DFT results

* lithium manganese copper arsenide (LiMn2CuAs2) (space group #129): DFT-r2SCAN calculated band gap 0.22 eV
* strontium copper oxide (SrCu4O3) (space group #8): DFT-r2SCAN formation energy -1.12 eV/atom
* sodium chromium chloride (Na2CrCl4) (space group #14): r2SCAN+U lead of the best altermagnetic order over the best other -2.2 meV per magnetic atom
* Cu3VO6 (space group P-1): DFT-HSE06 volume 12.3 Å³/atom
* La2Fe2GeSi3 (space group #38): DFT-r2SCAN density 5.93 g/cm³, cohesive energy 4.94 eV/atom, states at Fermi level 0.367 per eV per atom
* sodium rhodium niobium oxide (NaRh2NbO6) (space group #19): DFT-r2SCAN calculated band gap 1.16 eV
* thorium(IV) carbide (space group #160): DFT-r2SCAN shear modulus 38 GPa, Young's modulus 104 GPa
* cubic Laves phase HfFe2: DFT-r2SCAN shear modulus 97 GPa, Young's modulus 241 GPa
* aluminum silicide (AlSi) (space group #10): DFT-r2SCAN density 2.49 g/cm³, energy above competing phases 97 meV/atom, cohesive energy 4.03 eV/atom, states at Fermi level 0.24 per eV per atom
* Ru2IrO5 (space group Pmn21): DFT-r2SCAN density 8.82 g/cm³, energy above competing phases 156 meV/atom, cohesive energy 5.16 eV/atom, states at Fermi level 0.47 per eV per atom
* calcite-type strontium carbonate: DFT-r2SCAN volume 14.4 Å³/atom; vs observed: SrCO3 (Pnma): volume = 12.84 Å³/atom (diffraction)
* Nd5Co7BH9 (space group #129), double counting: fixed, bands: r2scan, kelvin: 600: r2SCAN+DMFT at 600 K with a fixed double counting, paramagnetic (remark: 4f levels left out; 4f moments left out) paramagnet's gap by DMFT 0.0 eV, paramagnet's largest lasting local moment along one axis by DMFT 0.99 μB, largest instantaneous local moment along one axis by DMFT 1.65 μB
* ruthenium aluminum silicide (Ru4AlSi3) (space group #139): DFT-r2SCAN shear modulus 126 GPa, Young's modulus 326 GPa
* titanium aluminum carbide (Ti4AlC3) (space group #194): DFT-r2SCAN formation energy -0.91 eV/atom
* Mg-W-Ag compound Mg3W5Ag2 (space group #129): DFT-r2SCAN volume 17.2 Å³/atom
* Fe2SBr2 (space group #72): r2SCAN+rVV10 density 4.12 g/cm³, energy above competing phases 20 meV/atom, cohesive energy 3.79 eV/atom
* LaMnSbTe (space group #59): r2SCAN+rVV10 formation energy -1.10 eV/atom
* Fe3Cu2ZnAl4 (space group Pmmm): DFT-r2SCAN largest atomic moment 2.28 μB, magnetisation 0.00 T, size of the spin polarisation at Fermi level 0.00 %, lead of parallel spins over the best other order -19 meV per magnetic atom
* Cu2BeSiTe4 (space group #121): r2SCAN+rVV10 formation energy -0.17 eV/atom
* titanium niobium telluride (TiNb3Te6) (space group #182): DFT-r2SCAN largest atomic moment 1.10 μB, magnetisation 0.05 T, size of the spin polarisation at Fermi level 68 %, lead of parallel spins over the best other order 15 meV per magnetic atom
* uranium cobalt aluminum germanide (U4Co4AlGe) (space group #81): DFT-r2SCAN (remark: the magnetic order is undecided) net magnetic moment 0.52 μB/atom
* lanthanum nickel nitride (La2NiN2) (space group #139): DFT-r2SCAN formation energy -1.25 eV/atom
* ZrSnGeO6 (space group #150): r2SCAN+U+rVV10 density 6.24 g/cm³
* lanthanum copper titanium oxide (La2CuTiO6) (space group #15): DFT-HSE06 calculated band gap 3.12 eV
* PdF4 (space group R-3): DFT-r2SCAN net magnetic moment 0.00 μB/atom
* magnesium copper antimonide (MgCu4Sb) (space group #216): DFT-r2SCAN shear modulus 31 GPa, Young's modulus 85 GPa
* Mn-Ir-Sn compound Mn3IrSn (space group #198): DFT-r2SCAN net magnetic moment 0.00 μB/atom
* TiTa2O7 (space group Pnna), no spin: r2SCAN+rVV10 calculated least direct gap 3.21 eV
* rubidium polyphosphate(132) surface (space group #63): DFT-r2SCAN surface energy 0.16 J/m2
* Y2Ge3N4 (space group P-421m): the learned potential PET-MAD, at its own relaxed structure and not DFT's volume in a learned potential, at its own relaxed structure 15.30 Å³ per atom, formation energy in a learned potential, at its own relaxed structures -0.789 eV per atom, energy above rivals in a learned potential, at its own relaxed structures 152 meV per atom
* ZrN2O5 (space group P-1): HSE06+D3 formation energy -1.39 eV/atom
* scandium technetium oxide (ScTcO4) (space group #109): DFT-r2SCAN calculated band gap 0.00 eV